Hf2SSe3 [P3m1], -1% biaxial strain in the (0001) plane / MACE-MPA-0+D3(BJ) (machine-learned potential) / total energy per atom referenced to zero strain: 2.063 meV atom⁻¹ / direction-averaged in-plane stress σ_ip (positive for tension): -1.446 GPa
high-temperature clinoenstatite (MgSiO3) / rigid-ion Morse (force field) / volume per atom: 11 A^3/atom [experiment: MgSiO3 (Pbca): volume 10.42 Å³/atom (diffraction)]
tetragonal KLaRuO4 (potassium lanthanum ruthenium oxide) [I4mm, #107] / revPBE / DOS(E_F): 0.622 states/eV per atom
orthorhombic SbSBr [Pnma, #62], (100) in-plane biaxial strain of +1.2% / PBE+D3(BJ) / hole effective mass (harmonic mean over directions): 0.729 m_e / total energy per atom referenced to zero strain: 1.072 meV atom⁻¹ / direction-averaged in-plane stress σ_ip (positive for tension): 0.567 GPa
tetragonal Mn2AsCl [P4mm, #99], (001) in-plane biaxial strain of -1.2% / LDA / largest on-site spin moment: 3.167 μB
Zr5Al2C3 [R-3m] / r2SCAN / lattice parameter along the a axis: 3.329 Å / cell length c: 51.78 Å / mass per unit volume: 5.474 g/cm³ / average nearest-neighbor distance ⟨d_NN⟩: 2.442 Å / shortest center-to-vertex distance in the Zr coordination polyhedron: 2.257 Å / first-shell Zr bond distance (max.): 2.387 Å
trigonal Be2Hg3Zn3S8 (beryllium mercury zinc sulfide) [P3m1, #156] / PET-OMAD-S (machine-learned potential) / wavenumber of the lowest-lying optical phonon at the Brillouin zone centre (negative if imaginary): 19.48 cm⁻¹
cubic intermetallic CaPd [Pm-3m, #221], with the lattice vectors of CaHg / LDA (remark: doubtful) / Fermi velocity averaged over the Fermi surface: 6.505 10⁵ m/s
monoclinic Nb2TiVO8 (niobium titanium vanadium oxide) [C2/m, #12] / r2SCAN+rVV10 (remark: doubtful: it includes the strain energy of another functional's geometry) / heat of formation: -3.0 eV/atom
trigonal WVCO [P3m1, #156] / PBE / mean density of states in a window of roughly ±0.2 eV centred on E_F: 0.897 states/eV per atom / Fermi velocity averaged over the Fermi surface: 1.836 10⁵ m/s / c11: 273.3 GPa / c12: 161.7 GPa / c13: 186.3 GPa / c33: 503.8 GPa
orthorhombic LuCrO3 (lutetium chromium oxide) [Pnma, #62], under 9 GPa / PET-OMat-S+D3(BJ) (machine-learned potential) (remark: not the ground state) / volume per atom: 10 A^3/atom
monoclinic Ta5TiC6 (tantalum titanium carbide) [C2/m, #12], (001) in-plane biaxial strain of -1.5% / PBEsol / volume per atom: 11 A^3/atom